Simulation summary

Within PBEsol+DMFT at 600 K with a fixed double counting, Ga6Fe6Sc [Immm] (double counting: fixed, kelvin: 600) is found to have a share of the density of states projected onto magnetic ions at the poorer gap edge in dynamical mean-field theory (0 if there is no gap or a wide band sets it) of 0.0 %.
Within GGA-PBE, Cu3CaO4 [Pm-3n] is found to have a calculated density of 5.56 g/cm³, a decomposition energy (negative if stable) of -24 meV per atom, a cohesive energy of the solid of 4.31 eV per atom and a N(EF) of 0.42 per eV per atom.
HfPa3S4 [Pm-3m] was studied in r2SCAN meta-GGA, where its enthalpy of formation equals -1.63 eV per atom.
Within r2SCAN meta-GGA, Nb2CaO6 [Pmc2_1] is found to have a total magnetic moment per atom of 0.00 μB per atom.
VCrBO7 [P1] was studied in r²SCAN+U, where its cell volume per atom equals 16.2 Å³/atom.
InCsBr4 [I-4] was studied in r²SCAN+rVV10, where its total magnetic moment per atom equals 0.00 μB per atom.
Within r²SCAN+rVV10, CsK2As7 [P-1] is found to have a cell volume per atom of 35.7 Å³/atom.
Within r2SCAN meta-GGA, LiFe4S5 [P2/c] is found to have a calculated density of 3.26 g/cm³ and a cohesive energy of the solid of 4.18 eV per atom.
NiO [P63/mmc] was studied in r²SCAN+U, where its total magnetic moment per atom equals 0.00 μB per atom.
BaAg2GeSe4 [I222] was studied in r2SCAN meta-GGA, where its theoretical Eg (direct) equals 0.50 eV. Experimentally, it has a band gap of 1.57 eV (orthorhombic).
wurtzite InSb was studied in r²SCAN+rVV10, where its shear modulus G equals 22 GPa and its Young's modulus E equals 57 GPa. Experiment gives InSb (F-43m) a shear modulus of 22.1 GPa (isotropic average of measured elastic constants). Experiment gives InSb (zincblende, F-43m) a Young's modulus of 61.9 GPa (isotropic polycrystal average).
HgScC2O6 [R-3] was studied in r2SCAN meta-GGA, where its cell volume per atom equals 12.7 Å³/atom.